Simulation summary

1. Tl2VCS (P-6m2, #187): LDA (remark: doubtful) E_f 0.3 eV per atom
2. Hf2WC3 (I4/mmm, #139): PET-OMat-S (machine-learned potential) compression modulus 259 GPa
3. TiHfCN (R3m, #160), +3.6% uniaxial strain along [0001]: PBE a 3.132 Å, unit cell dimension c 15.95 Å, D_calc 9.279 g/cm3, mean NN distance 2.223 Å, smallest first-neighbour distance of titanium 2.187 Å, largest Ti–ligand distance in the first coordination shell 2.242 Å
4. ScNi6Al6 (Immm, #71): PBE calculated Eg sampled on the k-grid (possibly larger than the full-zone gap, set to 0 when less than 0.1 eV) 0.00 eV
5. Zr2WVSe8, freestanding sheet: LDA (remark: doubtful: the average over energy may be far from the value at the Fermi level itself, and can even change the other way) electronic density of states near the Fermi level (within about 0.2 eV) 0.625 states/eV per atom
6. GeSi4C4Sn (P3m1, #156): r2SCAN E_f 0.2 eV per atom
7. C14 Laves phase TiFe2 (P63/mmc), +3.6% uniaxial strain along [0001], other dimensions held: PBEsol (remark: doubtful) magnetic moment per atom 0.9 μB per atom
8. AuSbO2 (P4mm): SevenNet-l3i5 (machine-learned potential) E_f -0.4 eV per atom
9. Li4SnS3O (Cmc21): HSE06@PBE calculated band-gap energy 2.8 eV
10. SnC (P63mc), -2.4% uniaxial strain along [1-100], other dimensions held: PBE elastic strain energy 7.718 meV/atom, uniaxial stress (+ tensile, − compressive) -6.239 GPa
11. monoclinic Cr3Te4, spins alternating (010) planes: PBE electronic density of states near the Fermi level (within about 0.4 eV) 0.430 states/eV per atom, largest atomic spin magnetic moment 3.572 Bohr magnetons [lab value: Cr3Te4 (monoclinic, C2/m): ordered moment = 2.68 μB (single crystal, for Cr, 3 K, field-dependent magnetization M(H))]
12. Zn4SSe2Te (P3m1, #156): PBE0 calculated smallest direct gap 2.039 eV
13. SiGe (P3m1, #156), -0.5% uniaxial strain along [1-100]: LDA a 3.862 Å, unit cell dimension c 19.22 Å, D_calc 4.027 g/cm3, mean NN distance 2.369 Å, smallest first-neighbour distance of germanium 2.371 Å, largest Ge–ligand distance in the first coordination shell 2.443 Å
14. Ga2TeSe (P-6m2), at 2 GPa: r²SCAN+D3(BJ) min. optical phonon freq. at Γ (imag. as negative) 26.56 cm⁻¹
15. VTaC2 (P-6m2, #187): PBE a 3.612 Å, unit cell dimension c 4.272 Å, D_calc 8.806 g/cm3, mean NN distance 2.085 Å
16. HfZrTi2O8 (Cmm2, #35), -1% uniaxial strain along [100]: HSE06 calculated smallest direct gap 4.033 eV
17. NiPt (Pm-3m, #221): LAK (remark: doubtful: it includes the strain energy of another functional's geometry) energy relative to the P2 phase 174.5 meV/atom
18. PdNiSi2 (P2_1/m, #11), +4.5% biaxial strain in the (001) plane: PBE electronic density of states near the Fermi level (within about 0.2 eV) 0.305 states/eV per atom, elastic strain energy 33.70 meV/atom, mean in-plane stress (negative in compression) 7.739 GPa
19. C15 TiCo2, +3% uniaxial strain along [001], other dimensions held: SevenNet-0 (machine-learned potential) elastic strain energy 6.941 meV/atom, uniaxial stress (+ tensile, − compressive) 5.853 GPa
20. wurtzite BAs (P63mc), -2% biaxial strain in the (0001) plane: GFN1-xTB (tight binding) elastic strain energy 14.30 meV/atom, mean in-plane stress (negative in compression) -9.180 GPa
21. AuAgGa4 (Pmn21): PBEsol E_f -0.1 eV per atom
22. RuCo (Cmmm, #65): SevenNet-l3i5 (machine-learned potential) (remark: doubtful: it relaxed to a cell whose proportions differ from the given one's by over 8%) E_f 0.2 eV per atom
23. InGaP2 (P3m1, #156): PW91 calculated band-gap energy 0.6 eV [lab value: InGaP2 (phase not stated): band gap = 1.83 eV (p-type layer in tandem cell)]
24. Sn6C5Ge (P3m1), at 2 GPa: LDA a 3.567 Å, unit cell dimension c 18.40 Å, D_calc 6.921 g/cm3, mean NN distance 2.194 Å, smallest first-neighbour distance of carbon 2.156 Å, largest C–ligand distance in the first coordination shell 2.176 Å
25. LuAlSe3 (C2/m, #12): RPBE reciprocal of the direction-averaged inverse hole effective mass 0.372 m_0
26. TiTaWAl9 (Fmm2): MACE-MPA-0 (machine-learned potential) (remark: without LO-TO splitting) highest Γ-point phonon frequency 377 cm⁻¹
27. cubic PbZrO3 (Pm-3m): PBEsol cell volume per atom 14 Å3/atom [lab value: PbZrO3 (Pbam): volume = 14.27 Å³/atom (100 K, diffraction)]
28. Li2IBr (P4/mmm, #123): HSE06 calculated band-gap energy 5.5 eV
29. PtTe2, sheet: PBEsol E_vac − E_VBM 4.8 eV
30. gallium(III) arsenide (P6_3mc, #186), on the lattice of InAs: LDA (remark: doubtful) C44 27.88 GPa, Hill-averaged Poisson ratio 0.015, longitudinal sound velocity vl (polycrystalline) 3.765 km/s, polycrystalline transverse sound velocity 2.642 km/s, θD^el 283.4 K [lab value: unstrained GaAs (F-43m): Poisson's ratio = 0.24, longitudinal speed of sound = 5.15 km/s, transverse speed of sound = 3.35 km/s (single crystal, 300 K, piezoelectrically active shear mode), Debye temperature = 350 K]
31. Al4SeS3 (Pm, #6): r2SCAN min. optical phonon freq. at Γ (imag. as negative) 73.01 cm⁻¹
32. Sc4YN5 (I4/mmm, #139): r2SCAN calculated band-gap energy 0.3 eV